First-principles data

Within DFT-HSE06, orthorhombic Li2GeO3 in Cmc21 (with r2SCAN cell and atomic positions) (remark: on the structure from r²SCAN, of the electrons alone, at long wavelengths) is found to have an index of refraction of 1.67 and a double refraction of 0.0324. Measurements on it find a refractive index of 1.73 (orthorhombic, at 589 nm, single value).
CaO was studied in DFT-r2SCAN, where its a equals 4.795 Å. Experimentally, it has a = 4.8 Å (sodium chloride structure, 298 K).
hexagonal LiIO3 in P63 was studied in revPBE+D3, where its static dielectric constant ε0 equals 8.7. Experimentally, it has a static permittivity of 6.6 (for longitudinal-wave transducer element).
Within r2SCAN+rVV10, alpha-Sc is found to have a modulus of elasticity in shear (isotropic) of 37.7 GPa, an orientation-averaged Young's modulus of 93.1 GPa, a ν (polycrystalline) of 0.233, an elastic constant C11 of 111 GPa, an elastic constant C12 of 44.3 GPa and an elastic constant C13 of 21.6 GPa. In experiments on it, the shear modulus is 29.4 GPa (α, hcp, 300 K), the Young's modulus is 75.2 GPa (α, hcp, 300 K), the Poisson's ratio is 0.279 (polycrystal, 295 K), the C11 is 99.3 GPa (hcp, single crystal, 298 K), the C12 is 39.7 GPa (295 K, measured values compiled by Hearmon) and the C13 is 29.5 GPa (single crystal, 300 K).
tetragonal Na3MoO4Cl in P4/nmm was studied in r2SCAN+D4, where its volume per atom equals 16.2 Å^3/atom. Experiment gives it a volume of 16.66 Å³/atom (296 K, diffraction).
Within LAK, zinc-blende HgTe is found to have a bulk modulus B0 of 34 GPa. Experimentally, it has a bulk modulus of 43.7 GPa (single crystal, 290 K, from measured single-crystal stiffnesses).
Within AM05, In4Se3 in Pnnm is found to have a volume per atom of 27.5 Å^3/atom.
Within rev-vdW-DF2, KH in Fm-3m is found to have a volume per atom of 22.3 Å^3/atom. Experiment gives it a volume of 23.15 Å³/atom (diffraction).
Within r2SCAN+D3, rock-salt RbH in Fm-3m is found to have a calculated electronic band gap of 3.31 eV. Experiment gives it an optical gap of 4.91 eV (at an unstated temperature, by optical transmission).
Within CAM-B3LYP, RbAg2SbS4 in P3221 (on the r2SCAN+rVV10 structure) is found to have a calculated minimum direct energy gap of 4.51 eV.
Within AM05, zinc-blende GaSb in F-43m is found to have a modulus of elasticity in shear (isotropic) of 31.7 GPa, an orientation-averaged Young's modulus of 78.4 GPa, a ν (polycrystalline) of 0.236, an elastic constant C11 of 79.4 GPa, an elastic constant C12 of 34.6 GPa and an elastic constant C13 of 34.6 GPa. In the lab, GaSb (F-43m) shows a shear modulus of 34.2 GPa (isotropic average of measured elastic constants), a Young's modulus of 85 GPa (polycrystal, 298 K), a Poisson's ratio of 0.3 (sphalerite), a C11 of 88.34 GPa (single crystal, 300 K) and a C12 of 40.4 GPa (ZnS type, single crystal, adiabatic).
Within revTPSS, tetragonal Mn3Ta2O8 in I41/a is found to have a formation energy of -2.16 eV per atom.